| Crystal | Space group | System | Method | Remark | Result | experimental value |
|---|---|---|---|---|---|---|
| Ta4Mo3Ir | Pmmm | - | BLYP | - | mean density of states in a window of roughly ±0.4 eV centred on E_F 0.545 states/eV per atom | - |
| La6Ag3Au | Amm2 | - | r²SCAN | - | heat of formation -0.32 eV atom⁻¹ | - |
| tungsten diphosphide | C2/m | Cd_W defect, 1 in every 12 substituted | optB88-vdW | doubtful: it includes the strain energy of another functional's geometry | energy of substitution 3.24 eV | - |
| AgH3NBr | P21/m | (010) surface, 14.8 Å film | HSE06 | - | computed smallest valence-to-conduction band gap at the same k-point 3.728 eV | - |
| LaZrSi(100) surface | P4/nmm | film thickness 10.6 Å | PET-MAD-S 1.6 (machine-learned potential) | - | γ_surf 1.37 J m⁻² | - |
| VIr7 | Fm-3m | neutral N_i defect, 32-atom simulation cell | r²SCAN | - | mean density of states in a window of roughly ±0.4 eV centred on E_F 0.727 states/eV per atom | - |
| InGa3N4 | P-4m2 | - | HSEsol | - | computed max. energy gap near E_F 1.997 eV; computed ε(lowest unoccupied) − ε(highest occupied) 1.997 eV | InGa3N4 (alloy, P63mc): band gap = 2.55 eV (film, 105 nm, 295 K, optical transmission) |
| ScMoO4F | C2/m | (001) surface, 14.8 Å film | r²SCAN+D3(BJ) | - | ionization potential 9.28 eV | - |
| In7GaP8 | Cm | Ge_P defect (site 5 of 8), 1 in every 16 substituted | PBEsol | - | energy of substitution 1.32 eV | - |
| V4Rh4Co | I4/mmm | Pd_Rh defect, 1 in every 12 substituted | r²SCAN | - | energy of substitution 0.62 eV | - |
| AgAlS2 | P3m1 | C substituting for S (4-fold site), 1 in 18 | optPBE-vdW | - | energy of substitution 5.62 eV | - |
| Ag3Te(100) surface | I4/mmm | film thickness 8.5 Å | PBEsol | - | electron work function 4.38 eV | - |
| BaSr3Sb2O(100) surface | I4mm | film thickness 12.4 Å | r²SCAN+D4 | - | electron work function 2.87 eV | - |
| NbCo2Te3 | P21/m | neutral Co vacancy (9-fold site), 24-atom cell, from the pure elements | MACE-MPA-0 (machine-learned potential) | doubtful: it includes the strain energy of another functional's geometry | E_f 0.55 eV | - |
| silver indium telluride | Pna21 | Cd_In defect, 1 in every 8 substituted | r²SCAN | - | unit-cell edge length a 7.861 Å; b 9.155 Å; c-axis lattice parameter 7.550 Å; ⟨d⟩ from the doped site to its 4 NNs 2.826 Å; relative change in volume per atom -0.476 % | - |
| RaSr2S3 | P-3m1 | - | r²SCAN | - | harmonic average of the effective mass of holes over crystal directions 0.680 mₑ | - |